Simulation summary

When SnSiO4 (C2) is calculated with HSE, the calculated band-gap energy is 4.9 eV.

We ran r²SCAN on Ru<sub>2</sub>B<sub>3</sub> (P6<sub>3</sub>/mmc) (biaxially strained by +1% in the (10-10) plane) and found that its volume per atom is 9 Å3/atom. In the lab, unstrained Ru2B3 (P63/mmc) shows a volume of 9.36 Å³/atom (diffraction).

We ran DFT-LDA on CoPt<sub>2</sub>Ni<sub>9</sub> (Cmmm) and found that its total magnetic moment per atom is 0.7 μB/atom.

We ran PET-OMat-S (machine-learned potential) on Cu<sub>4</sub>GaNbO<sub>8</sub> (I-4m2) and found that its volume per atom is 12 Å3/atom.

When ScGaN2 (C2/m) (on the lattice of ScInN2) is calculated with DFT-LDA, the average distance from each atom to its closest neighbor is 2.182 angstrom and the average distance from the Ga site to its 6 nearest neighbors is 2.244 angstrom.

When InGaTe<sub>2</sub> (P4/mmm) is calculated with GGA-PBE, the volume per atom is 29 Å3/atom.

When Ti<sub>2</sub>ReMoS<sub>8</sub> (P3m1) is calculated with GGA-PBE (remark: doubtful: it includes the strain energy of another functional's geometry), the formation energy per atom is -0.9 eV atom⁻¹.

We ran revPBE+D3(BJ) on anatase-type SnO2 (I41/amd) and found that its static ε<sub>r</sub> is 10. When SnO2 (cassiterite, P42/mnm) is measured, the static permittivity is 14 (natural mineral, dielectric-liquid separation method).

We ran HSE06@PBE on Ag<sub>4</sub>ClI<sub>3</sub> (P3m1) (+3% [1-100]/[0001] shear strain) and found that its calculated direct band gap is 2.032 eV.

When Li2PbO2 (P212121) is calculated with GGA-PBEsol, the harmonic mean of the directional hole effective masses is 0.973 mₑ, the polycrystalline shear modulus in the Voigt-Reuss-Hill approximation is 21.30 GPa, the Hill Young's modulus E<sub>H</sub> is 54.24 GPa, the Poisson's ratio (Hill) is 0.273 and the aggregate compressional wave velocity V<sub>P</sub> is 3.285 km s⁻¹.

We ran RPBE on CdMnTe<sub>2</sub> (Cm) (+0.75% [100]/[010] shear strain) and found that its total magnetic moment per atom is 0.0 μB/atom.

We ran MACE-MPA-0 (machine-learned potential) on a freestanding sheet of WTeSe (remark: without LO-TO splitting) and found that its highest phonon wavenumber at q = 0 (without LO–TO splitting) is 260 cm-1.

When Ge<sub>3</sub>Si (R-3m) (biaxially strained by +1.5% in the (0001) plane) is calculated with HSEsol (remark: doubtful: the step to a band edge, which was taken from another method's bands, may not hold here), the calculated direct band gap is 0.568 eV.

When Pb<sub>2</sub>SSe (Pmm2) (under uniaxial strain of +1% in the [010] direction) is calculated with GGA-PBE, the a-axis lattice constant is 4.317 angstrom, the unit-cell parameter b is 6.175 angstrom, the c is 4.352 angstrom, the calculated density is 7.520 g/cm3, the average distance from each atom to its closest neighbor is 2.978 angstrom and the shortest S nearest-neighbour distance is 2.917 angstrom.

We ran SCAN on Hf<sub>2</sub>Si<sub>2</sub>SeS (P4mm) (under uniaxial strain of +1.5% in the [001] direction) and found that its strain energy per atom is 0.621 meV per atom and its uniaxial stress (tension positive) is 0.804 GPa.

We ran r²SCAN on beta-CrPO<sub>4</sub> (biaxially strained by +1.5% in the (001) plane) (remark: not the ground state) and found that its longest P bond length in the first coordination shell is 1.585 angstrom and its (001) out-of-plane strain is -1.196 %.

We ran GGA-PBEsol on Na<sub>2</sub>Nb<sub>3</sub>S<sub>6</sub> (R32) (under uniaxial strain of +2% in the [0001] direction) and found that its strain energy per atom is 1.582 meV per atom and its uniaxial stress (tension positive) is 1.581 GPa.

We ran SevenNet-0 (machine-learned potential) on Pt3Zn3Sn2 (Pm) (+1.6% uniaxial strain along [010]) and found that its volume per atom is 19 Å3/atom.

When Co2Pd3GeSb (Fd-3m) is calculated with GGA-PBE, the a-axis lattice constant is 12.14 angstrom.

We ran MACE-MPA-0+D3(BJ) (machine-learned potential) on 2H-CuGaO<sub>2</sub> (P6<sub>3</sub>/mmc) (biaxially strained by -0.8% in the (0001) plane) and found that its strain energy per atom is 1.118 meV per atom and its mean in-plane stress σ<sub>∥</sub> (positive = tensile) is -2.032 GPa.

We ran GGA-PBE on low cristobalite (SiO<sub>2</sub>) (under uniaxial strain of +2% in the [110] direction) and found that its orientationally averaged electronic relative permittivity ε<sub>r</sub>,∞ is 2.195, its static refractive index n(0) averaged over directions is 1.482 and its frequency of the lowest Γ-point optical mode (negative values denote imaginary frequencies) is 27.67 cm-1. As measured, unstrained SiO2 (P43212) has an electronic permittivity of 2.202 (along c). As measured, unstrained SiO2 (cristobalite, P41212) has a refractive index of 1.48 (average index).

When Y3AlO6 (R3) (-0.8% biaxial strain in the (0001) plane) is calculated with HSE06@PBE, the calculated band-gap energy is 6.5 eV.

When NaNiSnO<sub>4</sub> (Pmc2<sub>1</sub>) is calculated with PBE+U, the volume per atom is 13 Å3/atom.

When cubic Laves phase Au<sub>2</sub>Pb (biaxially strained by -0.8% in the (001) plane) is calculated with EAM (force field) (remark: without LO-TO splitting), the highest phonon wavenumber at q = 0 (without LO–TO splitting) is 130 cm-1.